DFT results

CdMnO2 in No. 166, +2.4% isotropic strain within the (0001) plane | DFT (PBE) | relative change in the (0001) interplanar spacing -2.460 %
ordered Sn0.75Si1.25GeC in No. 6 | TPSS | DOS near E_F (about ±0.4 eV) 0.286 states/eV per atom
ordered Hf0.375Ti0.625Si in No. 6, +0.5% isotropic strain within the (001) plane | DFT (PBE) | unit cell dimension a 6.733 angstrom | b-axis length 3.722 angstrom | cell length c 10.17 angstrom | ρ 6.512 g cm⁻³ | ⟨d_NN⟩ 2.526 angstrom | shortest bond length from Ti to its first coordination sphere 2.547 angstrom
GeSb2SeTe3 in Imm2 | r2SCAN meta-GGA | formation enthalpy 0.0 eV per atom
CdSe in No. 225 | RPBE | incompressibility 54 GPa; vs experiment: bulk modulus = 74 GPa (6-coordinate, high-pressure phase)
chalcopyrite CuGaSe2 in I-42d | PET-OMAD-S+D3(BJ) (machine-learned potential) | frequency of the lowest Γ-point optical mode (negative values denote imaginary frequencies) 55.41 cm^-1
TaMoCN in No. 160 | DFT (PBEsol) | formation enthalpy -0.6 eV per atom
Na3Cr3VO8 in No. 12 | PBE+U | volume per atom 11 Å³/atom
ordered W0.25Mo0.75S2 in No. 25 | vdW-DF-C09 (remark: doubtful: it includes the strain energy of another functional's geometry) | formation enthalpy -1.3 eV per atom
ordered SnS0.5Se1.5 in No. 156, under 3 GPa pressure | PBE+D3(BJ) | volume per atom 23 Å³/atom
MgScGaC2 in No. 115 | SevenNet-0 (machine-learned potential) | volume per atom 15 Å³/atom
ordered ZnS0.1Se0.8Te0.1 in No. 8, -2% isotropic strain within the (001) plane | DFT (PBEsol) | longest Te–X distance (X = first-shell neighbor) 2.587 angstrom | relative change in the (001) interplanar spacing 1.599 %
CuPt-ordered Ga2AsSb in R3m, -1.5% biaxial strain in the (0001) plane | r2SCAN meta-GGA | theoretical band-gap energy 0.0 eV; vs experiment: unstrained GaAs0.5Sb0.5 (alloy, F-43m): band gap = 0.81 eV
TiSiO4 in No. 65 | DFT (PBEsol) | average electron effective mass 0.82 m_e
BeSO4 in No. 82, -1% strain applied along the [110] axis | DFT (PBEsol) | volume per atom 12 Å³/atom; vs experiment: unstrained BeSO4 (I-4): volume = 11.59 Å³/atom (diffraction)
ZrSe2 in No. 164 | optB88-vdW | volume per atom 26 Å³/atom